Computed values

Within MACE-MPA-0 (machine-learned potential), 2H-silicon carbide (P6₃mc, no. 186) is found to have a mean atomic volume of 10.6 Å³ per atom. In the lab, it shows a volume of 10.34 Å³/atom (diffraction).
Zn₂Ru₃Cr (P4/mmm, no. 123) was studied in MACE-MPA-0 (machine-learned potential), where its mean atomic volume equals 13.5 Å³ per atom.
Ti2CoRhCu2 (Amm2) (1 + 1 superlattice) was studied in DFT (r2SCAN), where its mean atomic volume equals 13.1 Å³ per atom.
CoMoWTi (Imm2, no. 44) was studied in DFT (PBEsol), where its mean atomic volume equals 14.3 Å³ per atom.
MoCrP₂ (P-6m2, no. 187) (4/4 superlattice) was studied in DFT (r2SCAN), where its mean atomic volume equals 13.4 Å³ per atom.
α-tin monoxide (P4/nmm, no. 129) was studied in r2SCAN+D3(BJ), where its mean atomic volume equals 17.2 Å³ per atom. In experiments on it, the volume is 18.13 Å³/atom (296 K, diffraction).
Within hybrid DFT (HSE06), aluminum monosulfide (AlS) (I4/mmm, no. 139) is found to have a mean atomic volume of 17.2 Å³ per atom.
IrRhSi2 (P21/m) (1 + 1 superlattice) was studied in DFT (PBEsol), where its mean atomic volume equals 13.7 Å³ per atom.
Within PET-OMAD-S (machine-learned potential), MoP (Pnma) is found to have a mean atomic volume of 14.2 Å³ per atom. As measured, MoP (P-6m2) has a volume of 14.35 Å³/atom (diffraction).
SnIn (P-3m1, no. 164) (4/4 superlattice) was studied in DFT-LDA, where its mean atomic volume equals 25.4 Å³ per atom.
Within DFT (PBEsol), Sn₂GaPtBa (I4mm, no. 107) is found to have a mean atomic volume of 24.6 Å³ per atom.
Within DFT (PBEsol), Bi₄Co₂YLa (P4mm, no. 99) (1/1 superlattice) is found to have a mean atomic volume of 24.1 Å³ per atom.